Simulation summary

| crystal | space group | system | theory | volume [Å³ per atom] | lab value |
|---|---|---|---|---|---|
| ordered Sn$_{0.375}$Si$_{0.625}$ | P3m1, No. 156 | - | PET-OMAD-S (machine-learned potential) | 25 | - |
| CrSBr (chromium thiobromide) | Pmmn, No. 59 | alternating spin-up and spin-down (010) planes | optB88-vdW | 22 | - |
| BePbSSe | Pmm2, No. 25 | - | PBEsol | 23 | - |
| EuAl$_{2}$GeSn | Pnma, No. 62 | - | PBE+U | 25 | - |
| Al$_{7}$Ir | C2/m, No. 12 | pressurized to 3 GPa | PET-MAD-S 1.6 (machine-learned potential) | 14 | - |
| Zn$_{3}$CdMg$_{2}$O$_{6}$ | P3m1, No. 156 | biaxially strained by +2.4% in the (11-20) plane | PBEsol | 10 | - |
| ordered Sr$_{0.5}$Ca$_{0.5}$TiO$_{3}$ | P4/mmm, No. 123 | - | PBE | 12 | - |
| FeBa$_{3}$Sb$_{3}$ | Cmce, No. 64 | - | PBE | 38 | - |
| Ca4CBr4 | I4/mmm | - | PET-MAD-S 1.6+D3(BJ) (machine-learned potential) | 24 | - |
| Fe$_{2}$BaPAs | I4mm, No. 107 | - | PET-MAD-S 1.6 (machine-learned potential) | 19 | - |
| alpha-Ga$_{4}$GeO$_{8}$ | - | pressurized to 3 GPa | PBE | 11 | Ga4GeO8 (C2/m) at ambient pressure: volume 10.84 Å³/atom (diffraction) |
| ordered Hf$_{0.5}$Zr$_{0.25}$Ti$_{0.25}$O$_{2}$ | P-42m, No. 111 | biaxially strained by -1.2% in the (001) plane | MACE-MPA-0 (machine-learned potential) | 11 | - |
| Th2P2SeS | P21/m | at 1 GPa | MACE-MPA-0 (machine-learned potential) | 22 | - |
| marcasite-type iron diphosphide | - | biaxially strained by +1.5% in the (001) plane | MACE-MPA-0 (machine-learned potential) | 13 | - |
| ordered Hf$_{0.25}$Zr$_{0.25}$Ti$_{0.5}$N | Cm, No. 8 | - | PET-MAD-S 1.6 (machine-learned potential) | 11 | - |
| VO$_{2}$ (vanadium(IV) oxide) | Fm-3m, No. 225 | - | r2SCAN | 9 | VO2 (P21/c): volume 9.79 Å³/atom (diffraction) |
| VTaSe$_{5}$ | I4mm, No. 107 | pressurized to 2 GPa | rev-vdW-DF2 | 35 | - |
| hcp copper | - | biaxially strained by -1.2% in the (11-20) plane | PBEsol | 11 | unstrained Cu (Fm-3m): volume 11.81 Å³/atom (diffraction) |
| WTaO$_{4}$ | P-6m2, No. 187 | - | rev-vdW-DF2 | 12 | - |
| Ta$_{2}$CS | R-3m, No. 166 | - | PET-OMAD-S (machine-learned potential) | 13 | - |
| B11 CuTi | - | - | EAM (force field) | 15 | volume 14.22 Å³/atom (diffraction) |
| PtSiCSn | P3m1, No. 156 | - | r2SCAN | 16 | - |
| PdCo | P-6m2, No. 187 | - | MEAM (force field) | 13 | - |
| spinel magnesium gallium oxide | Fd-3m, No. 227 | pressurized to 3 GPa | PBEsol | 10 | - |
| PbYbS$_{2}$ | R-3m, No. 166 | - | PBEsol | 24 | - |
| K$_{2}$TiF$_{6}$ (dipotassium hexafluorotitanate) | P-3m1, No. 164 | - | PBEsol | 14 | volume 14.63 Å³/atom (diffraction) |
| ordered Sc$_{0.25}$Ga$_{0.25}$Al$_{0.5}$N | Cm, No. 8 | biaxially strained by +2.4% in the (010) plane | PBEsol | 12 | - |
| ordered Cd$_{0.5}$Zn$_{0.5}$O | P-4m2, No. 115 | biaxially strained by -0.5% in the (100) plane | PBEsol+SOC | 14 | - |
| Sn$_{8}$AuPd | C222, No. 21 | biaxially strained by -1.5% in the (001) plane | PBEsol | 24 | - |
| ordered Ga$_{0.5}$Al$_{0.5}$BN$_{2}$ | Cm, No. 8 | biaxially strained by +2.4% in the (001) plane | PET-OMAD-S+D3(BJ) (machine-learned potential) | 8 | - |
| α-cuprous tetrachloroaluminate | - | -0.5% axial strain in the [001] direction | PBEsol | 24 | unstrained CuAlCl4 (Pna21): volume 25.06 Å³/atom (293 K, diffraction) |
| hcp cobalt metal | - | biaxially strained by -2% in the (0001) plane | PBEsol | 10 | unstrained Co (P63/mmc): volume 11.08 Å³/atom (diffraction) |